Simulation summary

We ran r²SCAN+D4 on monoclinic Bi2Po3 in No. 12 and found that its calculated monolayer Eg,dir − Eg is 0.12 eV, its IP of the freestanding monolayer is 4.98 eV, its vacuum potential step across an isolated monolayer is 0.00 eV, its calculated band gap shift of the free-standing single layer relative to the bulk is 0.47 eV and its 2D magnetization M2D of a freestanding layer is 0 μB per nm².
When the (2-1-12) surface of Cu2Mg8S9 in P-31m is calculated with r²SCAN+rVV10, the valence band maximum below the vacuum level is 5.0 eV.
When monoclinic Re8OsSiAs20(110) in No. 12 is calculated with r²SCAN+rVV10, the specific surface energy is 1.2 J m-2.
We ran DFT-r2SCAN on cubic ordered RhIn0.5Ga0.5 in No. 225 and found that its mean atomic volume is 15 Å³/atom.
When tetragonal Ba2ScSbO3(001) in No. 129 is calculated with r²SCAN+rVV10, the work function is 1.0 eV.
We ran DFT-r2SCAN on hexagonal AlTi4N4(10-10) in No. 194 and found that its specific surface energy is 2.6 J m-2.
When the (100) surface of ThPaN2 in P4/mmm is calculated with DFT-r2SCAN, the work function is 3.1 eV.
We ran DFT-HSE06 on Cs2KLaH6 in Fm-3m and found that its formation energy per atom is -0.3 eV atom⁻¹.
When hexagonal CuNbW2Se6 in No. 193 is calculated with r²SCAN+rVV10, the incompressibility is 86 GPa.
When tetragonal GaVO4 in No. 82 is calculated with r²SCAN+U, the incompressibility is 10 GPa.
We ran DFT-r2SCAN on GdCrO4 zircon (remark: the magnetic order is undecided) and found that its maximum on-site magnetic moment is 6.89 μ_B, its saturation magnetization is 0.14 T and its energy change from FM to the most stable non-FM ordering is 0.0 meV per magnetic atom. In experiments on it, the ordered moment is 6.8 μB (for Gd, 2 K, neutron powder diffraction) and the saturation moment per atom is 1.312 μB (powder, 4 K, SQUID magnetometry at 9 T).
When orthorhombic CaAlBO4 in No. 62 is calculated with DFT-r2SCAN, the magnetic moment is 0.0 Bohr magnetons per atom.
We ran HSE06, as a correction to r²SCAN+rVV10 on the (001) surface plane of tetragonal NbO(AsO4) in No. 85 and found that its ionization energy (HSE06) is 10.44 eV and its depth of the HSE06 conduction band minimum below the vacuum level is 5.70 eV.
We ran r²SCAN+U on triclinic LaNiO2(O2) in No. 2 and found that its mean atomic volume is 13 Å³/atom.
We ran r²SCAN+rVV10 on tetragonal BaBe2N2(001) in No. 140 (remark: may be polar) and found that its specific surface energy is 1.8 J m-2.
We ran r²SCAN+rVV10 on orthorhombic AcIrSe3 in No. 62 and found that its mean atomic volume is 23 Å³/atom.
When rhombohedral AgAlF6(01-12) in No. 148 is calculated with r²SCAN+rVV10 (remark: about 0.9 eV more on a face of like energy), the E_vac − E_VBM (semilocal DFT) is 9.51 eV and the depth of the conduction band minimum below the vacuum level in semilocal DFT is 8.15 eV.
We ran DFT-HSE06 on Cd3AsCl3 in Pnma and found that its calculated minimum direct energy gap is 2.55 eV and its calculated band-gap energy (incl. SOC) is 2.46 eV.
When the (421) surface of Co5Ni2 in C2/m is calculated with DFT-r2SCAN, the work function is 4.4 eV.
We ran HSE06+D3 on AsPS3 in P21/c and found that its calculated E_gap is 2.8 eV.
We ran DFT-r2SCAN on tetragonal Na2ThOs4Si2P2 in No. 129 and found that its proportion of the equilibrium crystal habit covered by {001} faces is 71 %.
When tetragonal YbNiRhAs2(112) in No. 129 (no spin) is calculated with DFT-r2SCAN, the work function is 4.2 eV.
When orthorhombic Ba24Zr3RuO31S in No. 25 is calculated with DFT-r2SCAN, the ρ is 5.55 g/cm³, the energy relative to the most stable decomposition products is 81 meV per atom and the cohesive energy is 5.55 eV atom⁻¹.
We ran DFT-r2SCAN on triclinic Li2SrBr4 in No. 2 and found that its incompressibility is 14 GPa.